First-principles data

Formula	Space group	Method	Remark	Result	experiment
ZnAl2S4	R-3m	vdW-DF3-opt2	-	volume per atom 20.1 A^3/atom	ZnAl2S4 (Fd-3m): volume 17.88 Å³/atom (diffraction)
Cd2ZnSe2Te	I-4m2	LDA	without LO-TO splitting	highest Γ-point phonon frequency 200 cm^-1	-
Ru2Pt3Ag	P4/mmm	MACE-MPA-0 (machine-learned potential)	-	ΔEf 0.05 eV/atom	-
Ag2YInI6	R3	PBEsol	-	conduction-band effective mass 0.58 mₑ	-